Computed values

formula	space group	case	method	remark	magnetization M [Bohr magnetons per atom]	expt.
PtPdMn2	C2/m	-	DFT-PBEsol	not the ground state	2.05	-
FeRu	R-3m	-	DFT-PBE	not the ground state	0.99	-
cubic perovskite SrCoO3	Pm-3m	-	DFT-PBE	-	0.49	saturation moment per atom = 0.5 μB (cubic perovskite)
Cr2OSeBr2	Pmm2	lattice fixed to that of Cr2OSBr2	rev-vdW-DF2	-	1.00	-
rhombohedral lanthanum manganite	-	-	RPBE	-	0.80	-
Co3Cu2	P-3m1	-	DFT-PBE	-	1.01	-
Co17Th2	R-3m	uniaxial strain ∥ [11-20]: -1.5%	DFT-PBEsol	-	1.21	unstrained Co17Th2 (Th2Zn17 type, R-3m): saturation moment per atom = 1.27 μB (0 K)
SnIn5AuCo	P4mm	at a pressure of 1.5 GPa	DFT (r2SCAN)	-	0.10	-
FeCo	Cmmm	-	WC	-	2.13	FeCo (ordered CsCl type, Pm-3m): saturation moment per atom = 2.5 μB (298 K, atomically ordered, approximate value)
Ni6Pt7Co	C2/m	uniaxial strain ∥ [001]: +1%	DFT (LDA)	-	0.47	-
TiAu	Pm-3m	on the lattice of TiZn	DFT (r2SCAN)	doubtful	0.53	-
MnFe2Ni3	C2/m	-3% uniaxial strain along [100]	DFT (LDA)	-	1.41	-
MnCr3Se4	P2/m	uniaxial strain ∥ [100]: +3.6%	DFT-PBE	-	0.10	-
V2PbNaF9	C2/c	-	PBE+U	-	0.31	-
Rb2Li3CrO4	Ibam	-	PBE+U	-	0.30	-
CuCrTe2	P-4m2	+2% uniaxial strain along [100]	DFT (LDA)	-	0.75	-
Ti3Se4	C2/m	-	DFT-PBEsol	-	0.00	-
hcp cobalt	P63/mmc	biaxially strained by +2.4% in the (0001) plane	DFT (r2SCAN)	-	1.74	unstrained Co (P63/mmc): saturation moment per atom = 1.72 μB (from saturation magnetisation)
MnTiPb2O6	P4/mmm	biaxially strained by -1% in the (001) plane	DFT-PBE	-	0.30	-
Gd3CSb	Pm-3m	-	DFT-PBE	-	4.29	-
CoGa	Pm-3m	on the lattice of CoFe	DFT-PBEsol	-	0.00	-
La2CdMoO6	R-3	-2% biaxial strain in the (0001) plane	DFT-PBEsol	-	0.20	-
CrCs7As4	Pmn21	-	DFT-PBE	-	0.00	-
Cr2CuAgO4	C2/m	under +4.5% shear between [100] and [010]	DFT (LDA)	-	0.75	-
SnMnCa	P4/nmm	-	WC	not the ground state	1.20	-
manganese distannide (MnSn2)	I4/mcm	-	DFT-PBE	doubtful	0.75	-
CoSn2MgO4	Pm	-	HSEsol	-	0.00	-
Pd3Co5Si2Ge2	Pmm2	at a pressure of 4.5 GPa	DFT (r2SCAN)	-	0.27	-
manganese selenide (MnSe)	Fm-3m	lattice fixed to that of MnS	DFT (r2SCAN)	-	2.30	-
NiPtCoCu	Pmmm	-	MS2	-	0.76	-
SnNiRhMn	F-43m	+3% biaxial strain in (111), no Poisson relaxation	revPBE	-	1.12	unstrained SnNiRhMn (L2_1 Heusler, Fm-3m): saturation moment per atom = 1.01 μB
Ni4Nb5As4	I4/m	-	DFT-PBE	-	0.00	-